Simulation summary

[DFT-PBEsol] Ir₄Pd in I4/m, #87: density of states within about 0.4 eV of the Fermi level = 1.075 states/eV per atom, highest zone-centre vibration of the computed cell = 215.9 cm⁻¹
[revTPSS] Ti₄RhCu₃ in P4mm, #99: volume = 14.1 Å³/atom
[DFT-PBEsol] NaPSe₂ in R3̄m, #166: electron effective mass = 0.15 m_e
[DFT (LDA)] Ge₂Si₂C in R3m, #160, -1.2% biaxial strain in the (0001) plane: density of states within about 0.2 eV of the Fermi level = 0.143 states/eV per atom, energy relative to the unstrained cell = 3.045 meV/atom, mean in-plane stress, positive in tension = -2.331 GPa
[DFT-HSE06] SrAg₂Al in R3m, #160: formation energy = -0.18 eV/atom
[DFT-r2SCAN] TiCu2Ga in F-43m: formation energy = -0.21 eV/atom
[DFT-PBEsol] Sr2STe in P4/nmm: volume = 35.2 Å³/atom
[sX-LDA] CuF₃ in P6₃22, #182, -2% biaxial strain in the (10-10) plane: calculated smallest direct gap = 0.395 eV
[vdW-DF-cx] LiSnN in P6₃mc, #186: calculated band gap = 0.93 eV
[DFT-r2SCAN] ZrCo3B in Pm-3m, on the lattice of ZrRh3B (remark: doubtful; without LO-TO splitting): highest zone-center phonon = 519 cm-1
[DFT-r2SCAN] NaTe in P-1: volume = 35.4 Å³/atom
[DFT-PBEsol] AlNb₂GaSb₂ in P4̄m2, #115: formation energy = -0.30 eV/atom
[PET-OMat-S (machine-learned potential)] Ca₂ZnNAs in P2₁/m, #11: shear modulus (Hill average) = 36.55 GPa, Young's modulus (Hill average) = 90.61 GPa, Poisson's ratio (Hill average) = 0.240, longitudinal speed of sound in a polycrystal = 5.239 km/s, transverse speed of sound in a polycrystal = 3.066 km/s, elastic Debye temperature = 372.7 K
[DFT-r2SCAN] antiperovskite Cr₃PtN (remark: not the ground state; doubtful): volume = 11.0 Å³/atom
[TM] InGa3NAs3 in Pm: density of states within about 0.2 eV of the Fermi level = 0.044 states/eV per atom
[r2SCAN+D3(BJ)] SeOF₂ in P2₁/m, #11, at 1 GPa: volume = 14.7 Å³/atom [measured: SeOF2 (Pca21) at ambient pressure: volume 16.44 Å³/atom (diffraction)]
[SevenNet-l3i5 (machine-learned potential)] BeZn₃Te₄ in P4̄m2, #115: volume = 28.0 Å³/atom
[DFT-r2SCAN] Pb₃Sn₂Se₅ in R3̄m, #166: formation energy = -0.57 eV/atom
[PET-OMat-S (machine-learned potential)] Hg5Sn3Se8 in R-3m (remark: without LO-TO splitting): highest zone-center phonon = 134 cm-1
[PET-MAD-S 1.6 (machine-learned potential)] CuCdAs in P6₃mc, #186, on the lattice of CuZnAs: lowest optical phonon at the zone centre (negative if imaginary) = -41.23 cm⁻¹
[DFT-PBEsol] Pb2CdS2Se in P1: calculated band gap = 0.49 eV
[vdW-DF-cx] C5Ge4Si3 in P3m1: density of states within about 0.4 eV of the Fermi level = 0.154 states/eV per atom
[DFT-r2SCAN] layered hexagonal MgMoN₂, +4.5% shear strain between [0001] and [11-20]: mean distance to the nearest neighbour = 2.094 Å, shortest distance from N to its first shell of neighbours = 2.093 Å, longest distance from N to its first shell of neighbours = 2.213 Å
[Stillinger-Weber (force field)] CdHg3Te4 in I-42m: highest zone-centre vibration of the computed cell = 187.0 cm⁻¹
[DFT-r2SCAN] SrNiRuGe₂ in I4̄m2, #119: resistivity at 300 K = 19.8 μΩ cm
[HSE03] CaCu2AgZn2 in P-3m1: calculated band gap = 0.00 eV
[DFT-r2SCAN] CdSnS₂ in R3̄m, #166: density = 5.476 g/cm³, mean distance to the nearest neighbour = 2.803 Å, lattice constant a = 3.989 Å, lattice constant c = 38.99 Å, mean distance from the Cd site to its 6 nearest neighbours = 2.759 Å
[DFT-HSE06] W4VC5 in P-6m2 (remark: doubtful: it includes the strain energy of another functional's geometry): formation energy = -0.19 eV/atom
[DFT-r2SCAN] Cd₃AsClI₂ in Pm, #6, on the lattice of Cd3SbClI2: lowest optical phonon at the zone centre (negative if imaginary) = 26.55 cm⁻¹
[DFT-r2SCAN] Nb₃CrC₄ in Pm3̄m, #221, +1% biaxial strain in the (001) plane: density = 7.117 g/cm³, mean distance to the nearest neighbour = 2.207 Å, shortest distance from Nb to its first shell of neighbours = 2.207 Å, longest distance from Nb to its first shell of neighbours = 2.237 Å, strain normal to the (001) plane = -0.331 %
[DFT-PBEsol] La₃FeBi in R3m, #160, +1% biaxial strain in the (0001) plane: lowest optical phonon at the zone centre (negative if imaginary) = -46.75 cm⁻¹
[DFT-HSE06] In2AlN3 in P3m1, at 15 GPa: volume = 12.7 Å³/atom